| compound | symmetry | case | functional | remark | result | experiment |
|---|---|---|---|---|---|---|
| Zr3SnSi4S2O14 | Pm | - | MACE-MPA-0 (machine-learned potential) | - | polycrystalline shear wave velocity 3.359 km/s; elastic Debye temperature θ_D 476.4 K | - |
| VNbSe4 | P-6m2 | neutral Nb vacancy, 24-atom cell | LDA | - | electronic DOS in a window of about ±0.4 eV centered on the Fermi energy 0.630 states/eV per atom; degree of spin polarisation around E_F -7.17 %; net μ_spin per cell 2.271 Bohr magnetons; highest spin moment of any atom 0.553 Bohr magnetons | - |
| ZnSiPAs | R3m | (112̄0)-oriented surface, 3.9 Å thick film | PBEsol | - | ionization energy 4.90 eV | - |
| ZrSi2N4 | P21/m | - | PBE | - | mean separation ⟨d⟩ between zirconium and its 4 closest neighbors 2.065 Å | - |
| CuBiOTe | P4/nmm | (100)-oriented surface, 6.1 Å thick film | r2SCAN | doubtful: it includes the strain energy of another functional's geometry | surface formation energy 0.45 J/m^2 | - |
| tetragonal BaNi₂As₂ | I4/mmm | - | PBEsol | - | a-axis length 4.086 Å; c-axis length 11.64 Å; crystallographic density D_x 6.910 g cm⁻³; ⟨d_NN⟩ 2.546 Å; minimum distance between any two atoms 2.334 Å | a = 4.144, c = 11.656 Å (single crystal, 250 K, single-crystal X-ray diffraction) |
| chalcopyrite silver indium selenide | - | (110)-oriented surface, 4.3 Å thick film | PBEsol | - | ionization energy 5.85 eV | - |
| TiMo₃S₈ | P6̄m2 | Nb atom occupying a Mo lattice site (site 2 of 2), x_Nb = 8.33% | rev-vdW-DF2 | - | electronic DOS in a window of about ±0.4 eV centered on the Fermi energy 0.233 states/eV per atom | - |
| TiFeB2 | Pmn21 | (110) surface, 8.0 Å film | PBE | not the ground state | workfunction 4.38 eV | - |
| B₂AsSb | P3m1 | (112̄0)-oriented surface, 5.3 Å thick film | LAK | - | ionization energy 5.36 eV | - |
| Pt₂In₃Ga | P4̄m2 | neutral In vacancy (site 2 of 3), 24-atom host supercell | PBE | - | electronic DOS in a window of about ±0.4 eV centered on the Fermi energy 0.419 states/eV per atom | - |
| scandium antimonide | - | thin film exposing the (001) face, thickness of about 12 Å, with substitution of the outermost Sc by Gd | PBE | - | electronic DOS in a window of about ±0.2 eV centered on the Fermi energy 0.199 states/eV per atom; degree of spin polarisation around E_F 4.96 %; highest spin moment of any atom 6.785 Bohr magnetons | - |
| CdZn2Te3 | P3m1 | (11-20) surface, 8.7 Å film | PBE0@PBE | - | E_vac − E_CBM 2.79 eV | - |
| Ti₃CN₂ | P3̄m1 | neutral Ti vacancy (next to 3 C and 3 N), 24-atom host supercell | revPBE | - | electronic DOS in a window of about ±0.4 eV centered on the Fermi energy 0.252 states/eV per atom | - |
| Mn₂CoAu | P4/mmm | (110)-oriented surface, 4.2 Å thick film | PBEsol | not the ground state; doubtful: differences from other cells or methods may come from unequal k-meshes, smearings or other settings | highest spin moment of any atom 3.447 Bohr magnetons | - |
| Al3InSb4 | P-43m | - | r2SCAN | - | average volume per atom 30.8 Å³/atom | - |
| ThPt₂Si₂ | P4/nmm | neutral Th on the Pt site (4-fold site), pure-element reservoirs, 30-atom supercell | PBEsol | - | energy of formation 4.08 eV | - |
| Au₃Bi | Pmmn | (100)-oriented surface, 11.6 Å thick film | MS2 | - | workfunction 4.73 eV | - |
| copper indium telluride | P4̄m2 | nanosheet, 5 layers thick | HSE06 | - | ionization energy 4.78 eV | - |
| Rb₂IrF₆ | P3̄m1 | neutral F vacancy, 27-atom host supercell | PBE | doubtful | electronic DOS in a window of about ±0.4 eV centered on the Fermi energy 0.415 states/eV per atom; degree of spin polarisation around E_F -61.58 % | - |
| CdZn₄S₄Se | R3m | (112̄0)-oriented surface, 7.8 Å thick film | PBEsol | - | ⟨d_NN⟩ 2.306 Å; distance between the top and bottom atomic planes of the slab 6.640 Å; minimum distance between any two atoms 2.248 Å | - |
| InAlSb₂ | R3m | - | SevenNet-0 (machine-learned potential) | - | formation energy per atom -0.14 eV per atom | - |
| HfZrGe₂O₈ | I4̄m2 | - | MACE-MPA-0 (machine-learned potential) | - | Hill shear modulus 76.74 GPa; Young's modulus (Voigt–Reuss–Hill average) 203.4 GPa; elastic stiffness constant C11 329.7 GPa; elastic stiffness constant C12 75.81 GPa; elastic stiffness constant C13 137.7 GPa; elastic stiffness constant C33 415.1 GPa | - |
| güggenite (MgCu₂O₃) | - | (010)-oriented surface, 14.3 Å thick film | PBE | doubtful | total magnetic moment per atom 0.08 μB per atom | - |